At the GW (G0W0 from LDA) level, rhombohedral TiBaO<sub>3</sub> (space group R3m, no. 160) ((0001)-plane biaxial strain: +3%, cell clamped out of plane) shows a theoretical min. direct gap of 5.127 eV. Experiment gives unstrained TiBaO3 (tetragonal, P4mm) a smallest direct gap of 3.13 eV (single crystal, 298 K, from k^2 extrapolation, optical absorption edge).
According to DFT-LDA, tetragonal InS (space group I4/mcm, no. 140) has a theoretical min. direct gap of 0.200 eV. Experimentally, InS (orthorhombic, Pnnm) has a smallest direct gap of 2.58 eV (single crystal, 10 K, optical absorption).
According to HSE06@PBE, β-NaFeO2-type MgSiN<sub>2</sub> (uniaxial [100] strain of +1%) has a theoretical min. direct gap of 5.899 eV. Experiment gives MgSiN2 (Pna21) a smallest direct gap of 6.35 eV (film, optical transmittance).
At the B3PW91 level, Cd4SSeTe2 (space group Pm, #6) (-3% biaxial strain in the (001) plane) shows a theoretical min. direct gap of 1.163 eV.
According to DFT (PBEsol), SiO2 (space group P6222) (+2% biaxial strain in the (10-10) plane) has a theoretical min. direct gap of 5.535 eV. In experiments on unstrained SiO2 (P42/mnm), the optical gap is 8.75 eV (single crystal, 290 K, optical absorption threshold).
According to PBEsol+U, HfO2 (space group Pca21) has a theoretical min. direct gap of 4.423 eV. When HfO2 (phase not stated) is measured, the smallest direct gap is 5.9 eV.
At the HSEsol level, In3GaO6 (space group R3) (+2.4% biaxial strain in the (11-20) plane) shows a theoretical min. direct gap of 2.683 eV.
According to PBEsol+D3(BJ), LaSO (space group Cmce) (-1.5% uniaxial strain along [100]) has a theoretical min. direct gap of 1.961 eV.
At the HSE06@PBE level, orthorhombic PbAs<sub>2</sub>S<sub>4</sub> (space group Pnma, no. 62) (under 1.5 GPa pressure) shows a theoretical min. direct gap of 1.470 eV.
At the DFT (PBEsol) level, orthorhombic Sn<sub>2</sub>PbBaO<sub>6</sub> (space group Pmm2, no. 25) shows a theoretical min. direct gap of 1.720 eV.
At the HSE06@PBE level, tetragonal AlYO<sub>3</sub> (space group I4/mcm, no. 140) (under 2 GPa pressure) shows a theoretical min. direct gap of 5.568 eV.
At the hybrid DFT (HSE06) level, rhombohedral SiGe (space group R3m, no. 160) ((11-20) in-plane biaxial strain of -3%) shows a theoretical min. direct gap of 1.152 eV.
According to HSEsol, triclinic CsSb<sub>2</sub>Se<sub>4</sub> (space group P-1, no. 2) ((001)-plane biaxial strain: +3%, cell clamped out of plane) has a theoretical min. direct gap of 1.769 eV.
According to HSE03, monoclinic Cd<sub>2</sub>MgSe<sub>3</sub> (space group P2<sub>1</sub>, no. 4) (uniaxial [010] strain of -0.5%) has a theoretical min. direct gap of 2.014 eV.
According to hybrid DFT (HSE06), orthorhombic GeSi<sub>3</sub>O<sub>8</sub> (space group Immm, no. 71) has a theoretical min. direct gap of 5.788 eV.
According to hybrid DFT (HSE06), rhombohedral Zn<sub>4</sub>MgS<sub>5</sub> (space group R3m, no. 160) has a theoretical min. direct gap of 3.518 eV.